{"compound": "CdZn3STe3", "space_group": "Pm", "system": "+2% biaxial strain in the (001) plane, other dimensions held", "method": "PBE", "mean in-plane stress (negative in compression) [GPa]": 1.826}
{"compound": "TaRhRu2", "space_group": "#123", "method": "PBEsol", "formation enthalpy [eV atom⁻¹]": -0.33}
{"compound": "NbRu", "space_group": "P4/mmm", "lab value": "volume = 15.21 Å³/atom (diffraction)", "method": "PBE", "average volume per atom [Å^3/atom]": 16.0}
{"compound": "In2Al2S5O", "space_group": "#5", "system": "ε_[100] = +2%, uniaxial", "method": "r2SCAN", "calculated E_g (direct) [eV]": 1.163}
{"compound": "CSi4", "space_group": "#74", "method": "PET-OMat-S (machine-learned potential)", "average volume per atom [Å^3/atom]": 15.9}
{"compound": "elemental ruthenium", "system": "(0001)-plane biaxial strain: +1%", "method": "LDA", "DOS near E_F (about ±0.2 eV) [states/eV per atom]": 0.804, "⟨v_F⟩ [10⁵ m/s]": 6.507, "strain energy [meV per atom]": 6.155, "mean in-plane stress (negative in compression) [GPa]": 7.228}
{"compound": "Fe2CoPdNi4", "space_group": "#12", "system": "ε_[010] = +0.75%, uniaxial", "method": "EAM (force field)", "average volume per atom [Å^3/atom]": 11.7}
{"compound": "VReS4", "system": "atomically thin sheet", "method": "PBE", "calculated E_g (direct) [eV]": 1.320}
{"compound": "Zr3SiO8", "space_group": "Immm", "method": "revPBE", "calculated E_g (direct) [eV]": 2.397}
{"compound": "CrSbCl", "space_group": "P3m1", "method": "r2SCAN+rVV10", "remark": "not the ground state", "total magnetic moment per atom [μB per atom]": 1.25}
{"compound": "KLaZr2O6", "space_group": "#38", "method": "PBEsol", "average volume per atom [Å^3/atom]": 14.0}
{"compound": "RuNi3Ge2Si2", "space_group": "Pm", "method": "PBEsol", "remark": "doubtful: it includes the strain energy of another functional's geometry", "formation enthalpy [eV atom⁻¹]": -0.45}
{"compound": "Ba2Hf2P3Br3", "space_group": "#187", "method": "PBE", "formation enthalpy [eV atom⁻¹]": -1.27}
{"compound": "SnSi5C6", "space_group": "#156", "system": "(0001)-plane biaxial strain: -1.5%", "method": "PBE", "average volume per atom [Å^3/atom]": 11.1}
{"compound": "ordered InP0.5As0.5", "space_group": "#115", "method": "PBE+rVV10L", "B_0 [GPa]": 56}
{"compound": "monoclinic indium(II) selenide", "system": "(001)-plane biaxial strain: +2.4%", "lab value": "unstrained InSe (rhombohedral, R3m): smallest direct gap = 1.35 eV", "method": "r2SCAN+rVV10", "calculated E_g (direct) [eV]": 1.405}
{"compound": "PtNiGe2", "space_group": "#26", "system": "(001)-plane biaxial strain: +1.2%", "method": "PBE", "DOS near E_F (about ±0.2 eV) [states/eV per atom]": 0.336, "strain energy [meV per atom]": 2.138, "mean in-plane stress (negative in compression) [GPa]": 1.934}
{"compound": "TaWS8", "space_group": "#89", "method": "PET-OMat-S (machine-learned potential)", "B_0 [GPa]": 64}
{"compound": "Ga2InAsSb2", "space_group": "#156", "method": "r2SCAN+SOC", "DOS near E_F (about ±0.2 eV) [states/eV per atom]": 0.044}
{"compound": "CaMgFeH6", "space_group": "#216", "system": "(110)-plane biaxial strain: -1.5%", "method": "LDA", "calculated E_g [eV]": 1.47}
{"compound": "ScInAl2N4", "space_group": "Pm", "method": "HSE06", "calculated E_g (direct) [eV]": 3.364}
{"compound": "Pb2Bi2O5", "space_group": "#14", "method": "PBE", "remark": "doubtful", "average volume per atom [Å^3/atom]": 18.9}
{"compound": "ordered Zr0.25Ti0.75O2", "space_group": "#21", "system": "[001] axis strained by +2%, remaining dimensions unchanged", "method": "rigid-ion Morse (force field)", "strain energy [meV per atom]": 4.993, "longitudinal stress in uniaxial tension (+) or compression (−) [GPa]": 6.429}
{"compound": "α-anhydrous cadmium sulfate", "space_group": "#31", "system": "(001)-plane biaxial strain: +3%", "lab value": "unstrained CdSO4 (Pmn21): volume = 12.12 Å³/atom (diffraction)", "method": "PET-OMAD-S (machine-learned potential)", "average volume per atom [Å^3/atom]": 12.7}